Calculated properties

Within r²SCAN, aluminum-site germanium (GeAl) in Sc3AlN4 [R-3m, no. 166] (site fraction 1/4) is found to have a unit-cell parameter a of 3.112 Å, a unit-cell edge length c of 30.53 Å, an avg. dopant–NN distance (6 neighbors) of 2.106 Å and a relative change in volume per atom of 0.117 %.
Within LDA, neutral oxygen in an interstitial position (O_i) in Sc2AlN3 [P2_1/m, no. 11] (24-atom supercell, elemental reference states) is found to have an energy of formation of -1.96 eV.
CaAg4Bi2 [R-3m, no. 166] was studied in MACE-MPA-0 (machine-learned potential), where its elastic stiffness constant C11 equals 76.75 GPa, its elastic stiffness constant C12 equals 39.88 GPa, its elastic stiffness constant C13 equals 26.32 GPa, its elastic stiffness constant C33 equals 65.80 GPa and its elastic stiffness constant C44 equals 4.09 GPa.
Within PBEsol, TaNbC2(11-20) surface [P-6m2, no. 187] (5.6-Å-thick slab) is found to have an E_surf of 2.31 J/m².
YScIn2N4 [Pmm2, no. 25] was studied in SCAN (remark: doubtful: it includes the strain energy of another functional's geometry), where its E_f equals -0.96 eV atom⁻¹.
beta-Ga2O3(1 0 0) surface (6.1-Å-thick slab) was studied in PBE, where its E_surf equals 0.43 J/m².
LaNbInC [P6_3mc, no. 186] was studied in PBE, where its density of electronic states g(E) within roughly 0.4 eV on either side of the Fermi level equals 0.662 states/eV per atom.
Within HSE06, ScSbSe2Te [R3m] is found to have a calculated electronic band gap of 0.76 eV.
Within PET-OMat-S (machine-learned potential), selenium-site bismuth (BiSe) (site 1 of 2) in Pb4SSe3 [R-3m, no. 166] (site fraction 1/12) is found to have a substitutional energy of 2.05 eV.
Within LDA, rhombohedral perovskite LaAlO3 is found to have an E_f of -3.66 eV atom⁻¹. Experimentally, it has a formation enthalpy of -1801.6 kJ/mol (perovskite, 298 K).
Within LAK, Mg2CdZnO4(11-20) surface [R3m, no. 160] (7.8-Å-thick slab) is found to have an electron affinity of 4.43 eV.
Within PBEsol, NaGaGe2O6 [C2/c] is found to have a conduction-band effective mass of 0.32 m_0.
Within PBE, In8As3PSb4 [P3m1, no. 156] is found to have a V/N of 32.6 Å³/atom.
A 2D slab of Zr2TiSe6 [C2/m, no. 12] (1 ML) was studied in rev-vdW-DF2, where its E_f equals -1.19 eV atom⁻¹.
Within PBE+D3(BJ), a neutral indium monovacancy (VIn) in InTe [P6_3/mmc, no. 194] (cell size N_atoms = 32) (remark: doubtful: the moment doesn't fit the electron count, so bands are partly filled on this k-mesh) is found to have a cell spin magnetic moment of 0.549 μ_B and a largest local spin magnetic moment μ_spin of 0.035 μ_B.
Within PBE, KO3Cl [Pnma, no. 62] is found to have a V/N of 18.8 Å³/atom. In the lab, it shows a volume of 17.35 Å³/atom (296 K, diffraction).